A slab cut parallel to the (11-20) plane of lutetium diboride (about 10 Å thick) was studied in r2SCAN, where its work function Φ equals 3.45 eV.
Within PBE, the (100) surface of ThCr2Si2-type BaPd2As2 (I4/mmm) (8.9 Å film) is found to have a work function Φ of 3.35 eV.
Within PBEsol, the (110) face of rock salt yttrium nitride (Fm-3m) (5.1 Å film) is found to have a work function Φ of 2.84 eV.
Within revPBE, the (010) face of IrNbGe (Pnma) (3.9 Å film) is found to have a work function Φ of 4.48 eV.
The (010) face of iron diantimonide (Pnnm) (9.8 Å film) was studied in WC, where its work function Φ equals 4.67 eV.
The (110) face of pyrite iridium oxide (8.6 Å film) was studied in r2SCAN+D3(BJ)-ATM, where its work function Φ equals 5.27 eV.
Within PBE+SOC, a slab cut parallel to the (101) plane of NiRu (about 8 Å thick ({111} on the underlying cubic axes), with Ag for the outermost Ni) is found to have a work function Φ of 4.32 eV.
Measurements on Sn (I41/amd) find a work function of 4.42 eV. Within r2SCAN, the (001) face of white tin (tin) (6.3 Å film) (remark: doubtful) is found to have a work function Φ of 4.19 eV.